At the r²SCAN+rVV10 level, a (211)-oriented surface of GeIn4La3 (I4/mcm) shows a surface energy of 1.05 J/m2.
At the r2SCAN level, AlHf4N3 (P63/mmc) shows a plasma energy in r2SCAN of 2.99 eV, a resistivity at 300 K of a square wire 8 nm wide in r2SCAN of 64.5 μΩ cm, a phonon-limited resistivity at 77 K by Ziman's formula of 5.69 μΩ cm, a Drude lifetime of the electrons at 300 K in r2SCAN of 11.2 fs, a rise of the phonon-limited resistivity with temperature at 300 K in r2SCAN of 0.425 % per K and a ratio of the highest to the lowest resistivity by direction in r2SCAN of 1.21.
At the HSE06 level, Al3BC3 (P63/mmc) shows a theoretical least direct gap of 3.23 eV, a density of 2.67 g/cm³ and an energy above competing phases of 6 meV/atom. Experiment gives Al3BC3 (phase not stated) a density of 2.58 g/cm³ (ceramic).
According to Boltzmann equation in r²SCAN, AlInS4Zn (I-4) has a share of the lattice thermal conductivity that is tunnelling between modes at 300 K by the Boltzmann equation in r2SCAN of 1.00 %, a ratio of the best direction's lattice thermal conductivity to the worst's at 300 K by the Boltzmann equation in r2SCAN of 1.15, a lattice thermal conductivity in r2SCAN at 300 K in the worst direction of 9.70 W/(m K), a mean width of the phonons, as a share of their frequency, at 300 K by the Boltzmann equation in r2SCAN of 1.30 % and a mean lattice thermal conductivity at 300 K by the Boltzmann equation in r2SCAN of 10.17 W/(m K).
At the r2SCAN level, BCdRh3 (Pm-3m) shows a volume of 13.9 Å³/atom.
According to DD-RSH-CAM with spin-orbit coupling, HgS2Zn (R3m) has a theoretical excess of the least direct gap over the band gap by DD-RSH-CAM of 0.00 eV.
According to r2SCAN, Ru3Si (Fm-3m) has an energy of formation of -0.02 eV/atom.
At the PBEsol level, YScZn (P4/nmm) shows a bulk modulus of 61 GPa.
According to r2SCAN, a (11-1)-oriented surface of K2NdO15P5 (Cc) has a surface energy of 0.70 J/m2.
At the HSE06 level, BeCu2GeTe4 (I-4) (temperature: 300) shows a lattice thermal conductivity in its best direction at 300 K by the Boltzmann equation in HSE06 of 9.90 W/(m K), a mean lattice thermal conductivity with one isotope of each element at 300 K by the Boltzmann equation in HSE06 of 10.08 W/(m K), a share of the heat-carrying phonons' scattering that is by four-phonon collisions at 300 K by the Boltzmann equation in HSE06 of 13.1 %, a free path beyond which half of the heat is carried at 300 K by the Boltzmann equation in HSE06 of 152.2 nm, a lattice thermal conductivity along a at 300 K by the Boltzmann equation in HSE06 of 9.81 W/(m K) and a lattice thermal conductivity along b at 300 K by the Boltzmann equation in HSE06 of 9.81 W/(m K).
At the r2SCAN level, Sr2Au2Sn (P4/mbm) shows an energy of formation of -0.75 eV/atom.
According to r²SCAN+rVV10, BiScSe2 (R-3m) has an energy of formation of -1.23 eV/atom.
According to r2SCAN, La2Pd15Cd2 (R-3m) has a density of 10.44 g/cm³, an energy above competing phases of 51 meV/atom, a cohesive energy of 4.21 eV/atom and a states at Fermi level of 0.76 per eV per atom.
At the vdW-DF-cx level, Bi3Te2S (P-3m1) shows a net moment of 0.00 μB/atom.
At the HSE06 level, BN (F-43m) shows a theoretical least direct gap of 10.65 eV, a density of 3.54 g/cm³ and an energy above competing phases of 41 meV/atom. As measured, BN (F-43m) has a density of 3.48 g/cm³ (cubic, theoretical full density). As measured, BN (hexagonal (layered), P63/mmc) has a smallest direct gap of 6.42 eV (film, 300 K, photocurrent excitation spectroscopy).
According to r2SCAN, Fe3Co4Si (R-3m) has a width of the hyperbolic range of photon energy of 0.00 eV, a chroma C* of 1, a lightness L* of 77.8, a redness a* of -1, a yellowness b* of 0.0 and a least plasma energy over polarisations of 5.21 eV.
According to r2SCAN, Ti2NbO6 (P42/mnm) has a largest atomic moment of 0.27 μB, a magnetisation of 0.12 T, a size of the spin polarisation at Fermi level of 90 % and a lead of parallel spins over the best other order of 12 meV per magnetic atom.
According to HSE06+D3, rock-salt CdS (Fm-3m) has a highest vibration at Γ, without the longitudinal shift, in HSE06 of 155 cm⁻¹, a scattering efficiency of the strongest Raman line above 50 cm⁻¹ in HSE06 of 0.0 10⁻⁹ per cm and steradian and a scattering efficiency of all the Raman lines above 50 cm⁻¹, longitudinal ones aside, in HSE06 of 0.0 10⁻⁹ per cm and steradian. Experimentally, CdS (F-43m) has a highest zone-centre phonon of 246 cm⁻¹ (film, 4.1 nm, 100 K, in situ resonant Raman).
At the r2SCAN level, AgAuSe2 (P21/c) shows a volume of 22.9 Å³/atom.
According to r2SCAN, AlDy3S6 (Cmc21) has a shear modulus of 34 GPa and a Young's modulus of 88 GPa.
At the G0W0 from r²SCAN, with spin-orbit coupling where it matters, averaged at 300 K, over all directions level, MgS2Zn (Pna21) (start: r²SCAN, carriers: holes) shows a mean hole mass by G0W0 of 1.64 mₑ.
According to PBEsol, the (10-11) surface of Li4YAs2 (R-3m) has a surface energy of 0.75 J/m2.
At the r2SCAN level, a (010)-oriented surface of CdMg3S4 (Pmn21) shows an ionization energy of 6.65 eV.
According to r2SCAN, Li12Nb14O42Zn (P1) has a static permittivity of 35.6.